How well do first-principles methods describe C14H18F6N2O2 (P-1)?

### Volume
| source | value | notes |
|---|---|---|
| expt. | 8.96 Å³/atom | 105 K, diffraction |
| r2SCAN+rVV10 | 8.5 Å³/atom | calculated |